Simulation summary

- orthorhombic LaScO3 (space group Pnma): r2SCAN+rVV10 (remark: doubtful: it includes the strain energy of another functional's geometry) heat of formation -3.95 eV atom⁻¹
- CuLaSTe (space group P2₁/c), -1.5% biaxial strain in the (010) plane: DFT (PBEsol) energy difference ΔE with respect to the unstrained lattice 4.224 meV per atom, average in-plane stress (σxx + σyy)/2 (tensile > 0) -1.969 GPa
- Al₄As₅Ga₄P₃ (space group Pm), -1.6% uniaxial strain along [010]: PET-OMat-S (machine-learned potential) energy difference ΔE with respect to the unstrained lattice 2.143 meV per atom, σ (uniaxial, tension positive) -1.902 GPa
- hcp Ir (space group P63/mmc): GFN1-xTB (tight binding) mean atomic volume 15.4 Å^3/atom; vs observed: Ir (Fm-3m): volume = 14.15 Å³/atom (diffraction)
- Al₂CoIr (space group P4/mmm), +2% uniaxial strain along [110], other dimensions held: DFT (PBEsol) average nearest-neighbor distance ⟨dNN⟩ 2.499 angstrom, shortest Co nearest-neighbour distance 2.475 angstrom, distance from Co to its farthest first-shell neighbor 2.509 angstrom
- matlockite-type ClFSr (space group P4/nmm), +1.5% uniaxial strain along [100]: PET-MAD-S 1.6 (machine-learned potential) energy difference ΔE with respect to the unstrained lattice 0.880 meV per atom, σ (uniaxial, tension positive) 0.954 GPa
- Co₂In₅Zr₄ (space group P2/m), +3% biaxial strain in the (001) plane: PET-OMAD-S (machine-learned potential) energy difference ΔE with respect to the unstrained lattice 14.91 meV per atom, average in-plane stress (σxx + σyy)/2 (tensile > 0) 4.095 GPa
- fluorite titanium dioxide (space group Fm3̄m): r2SCAN meta-GGA (remark: without LO-TO splitting) highest phonon wavenumber at q = 0 (without LO–TO splitting) 592 cm^-1; vs observed: TiO2 (rutile, P42/mnm): highest zone-centre phonon = 826 cm⁻¹ (single crystal, B2g mode)
- Pt₂SSe₂Te (space group P3m1): r2SCAN meta-GGA calculated band gap 0.00 eV
- InGa3TeSe3 (space group P3m1), +3% uniaxial strain along [11-20]: B3LYP (remark: doubtful: the step to a band edge, which was taken from another method's bands, may not hold here) calculated minimum direct band gap 0.752 eV
- ordered Hf₁.₅Zr₁.₅C₂ (space group P3m1), on the lattice of Hf3Ti3C4: r2SCAN meta-GGA average nearest-neighbor distance ⟨dNN⟩ 2.209 angstrom, average nearest-neighbor distance at the 3-coordinate Zr site 2.199 angstrom
- Br₂Mg₄NSb (space group I4̄m2): SevenNet-0 (machine-learned potential) (remark: without LO-TO splitting) highest phonon wavenumber at q = 0 (without LO–TO splitting) 655 cm^-1
- AuMnC2O6 (space group R-3), at 20 GPa: DFT-LDA net magnetic moment μ 0.20 Bohr magnetons per atom
- monoclinic InVO4 (space group C2/m): DFT (PBEsol) lowest ω_opt(Γ) (< 0 if imaginary) 37.89 cm^-1, ε∞ (isotropic average) 4.115, directionally averaged long-wavelength refractive index 2.029
- smithsonite (zinc carbonate): DFT (PBEsol) mean atomic volume 9.3 Å^3/atom; vs observed: volume = 9.39 Å³/atom (diffraction)
- GaNi₂Ru (space group Fm3̄m): vdW-DF mean atomic volume 13.2 Å^3/atom
- B₂NP (space group R3m), -2.4% biaxial strain in the (0001) plane: DFT (PBEsol) mean atomic volume 8.4 Å^3/atom
- ScFeS3 (space group Pm-3m): SevenNet-0 (machine-learned potential) lowest ω_opt(Γ) (< 0 if imaginary) -170.3 cm^-1
- Al₅InN₆ (space group P31m), +3% biaxial strain in the (0001) plane, other dimensions held: HSE06 hybrid DFT calculated band gap 3.65 eV
- Zr2Se3S, sheet, on the lattice of Pt2Se3S: DFT (PBEsol) calculated minimum direct band gap 0.172 eV
- Gd₂Ge₅Ni₃ (space group Ibam): PBE+U net magnetic moment μ 0.00 Bohr magnetons per atom
- LuNbO₈ScTa (space group P2), +4.5% biaxial strain in the (010) plane: DFT (PBEsol) lattice parameter along the a axis 5.132 angstrom, lattice parameter b 5.454 angstrom, c 5.378 angstrom, calculated density 6.866 g/cc, average nearest-neighbor distance ⟨dNN⟩ 1.990 angstrom, shortest Lu nearest-neighbour distance 2.199 angstrom
- 19H-SiC (space group P3m1): PBE+D4 calculated band gap 1.97 eV; vs observed: SiC (4H, P63mc): band gap = 3.2 eV (indirect)
- GeS₄Sb₂, free-standing 2D crystal: HSE06@PBE calculated band gap 0.50 eV